[r2SCAN, from the optical spectrum] intermetallic Mg₆RhAl₂ (P6̄2m): conduction-electron plasma energy = 5.15 eV
[r2SCAN meta-GGA] PdSbI (P2₁3): average volume per atom = 26.4 Å³ per atom
[isotropic Eliashberg theory in PBEsol] lithium lanthanum antimonide (Li₂LaSb) (Fm3̄m): isotropic Eliashberg Tc = 0.5 K
[r2SCAN meta-GGA] titanium molybdenum sulfide (Ti₂Mo₃S₁₀) (Cm): formation energy per atom = -1.05 eV per atom
[r2SCAN meta-GGA] CaZn2N2 (P-3m1): calculated E_gap = 1.11 eV; vs experimental value: band gap = 1.9 eV (crystalline CaZn2N2, powder, 300 K, optical absorption)
[r2SCAN+rVV10] strontium scandium telluride (SrSc₂Te₄) (P2/m): volumetric mass density = 4.91 g/cc, E_compound − E_competing phases = 35 meV per atom, cohesive energy per atom = 4.50 eV per atom
[HSE06 hybrid DFT] GaSnGeP (R3m): average volume per atom = 24.6 Å³ per atom
[r2SCAN meta-GGA] intermetallic LiCaCd (Cmcm): formation energy per atom = -0.25 eV per atom